Simulation summary

crystal  symmetry  case  experiment  method  remark  result
lanthanum rhodium oxide (LaRh2O6)  P-31m, trigonal  -  -  PBEsol  -  magnetic moment 0.29 μ_B/atom
intermetallic Ba2CoAu  R3m, rhombohedral  -  -  LDA  doubtful  mean Fermi velocity ⟨vF⟩ 2.003 10⁵ m/s
PtTaNbTe6  Cm  -3% biaxial strain in the (001) plane  -  HSE12s  -  calculated band gap Eg 0.00 eV
La2Lu2SiGeO  Cmmm  -  -  SevenNet-l3i5 (machine-learned potential)  -  average volume per atom 23.2 A^3/atom
wolframite-type InVO4  P2/c  +2.4% biaxial strain in the (001) plane  -  PET-OMAD-S (machine-learned potential)  -  strain energy 9.778 meV per atom; avg. in-plane stress (+ = tension) 5.717 GPa
scheelite-type BaMoO4  I41/a  +3% biaxial strain in the (001) plane  -  HSE06  -  out-of-plane strain ε⊥ for the (001) orientation -2.870 %
intermetallic Mg4CuGa  I422, tetragonal  pressure: 8 GPa  -  PET-MAD-S 1.6 (machine-learned potential)  -  average volume per atom 16.8 A^3/atom
chalcopyrite copper aluminium ditelluride  -  uniaxially strained by +0.8% along [100]  unstrained CuAlTe2 (chalcopyrite, I-42d): a = 5.96, c = 11.77 Å (298 K), density 5.47 g/cm³ (298 K)  HSE06  -  unit cell dimension c 11.98 Å; volumetric mass density 5.178 g/cm^3; average distance from each atom to its closest neighbor 2.615 Å; shortest Cu–neighbor distance in the first coordination shell 2.608 Å; largest Cu–ligand distance in the first coordination shell 2.609 Å; mean transverse normal strain -0.195 %
Hf3Pt2NiAl3  P-62m  +1.6% uniaxial strain along [0001]  -  r2SCAN  doubtful: the k-mesh, or the interpolation on it, may be too coarse  stress along the uniaxial loading direction (positive for tension) 0.876 GPa
magnesium aluminum selenide (Mg2Al2Se5)  P-3m1, trigonal  -  -  HSE06+D3  -  calculated band gap Eg 2.19 eV
chalcopyrite AgAlSe2  I-42d  +1% biaxial strain in the (001) plane, other dimensions held  unstrained AgAlSe2 (I-42d): band gap 2.55 eV  r2SCAN+D4  -  calculated min. direct gap 1.716 eV
intermetallic Ni6IrCo  P4/mmm, tetragonal  -  -  r2SCAN  -  density of states N(E) averaged over approximately EF ± 0.2 eV 1.137 states/eV per atom; spin polarization near the Fermi level -70.66 %; maximum atom-resolved spin moment 2.021 Bohr magnetons
Sn2SBr2  R-3m  -  -  LDA  -  average volume per atom 27.6 A^3/atom
silver copper indium sulfide (AgCuIn2S4)  I-42m, tetragonal  +3.38% [001]/[110] shear strain  -  N12  -  median energy of optical excitations 4.484 eV; strain energy 2.546 meV per atom; shear stress τ 1.083 GPa
lithium bismuth oxide (LiBiO2)  P21/m, monoclinic  -  -  rev-vdW-DF2  -  calculated min. direct gap 2.219 eV
intermetallic VZnCd2  P4/mmm, tetragonal  -  -  PBEsol  -  reflectance at 589 nm 39.41 %; optical constant n at 589 nm 2.997; k at 589 nm 1.952; optical constant n at 193 nm 0.594; k at 193 nm 2.323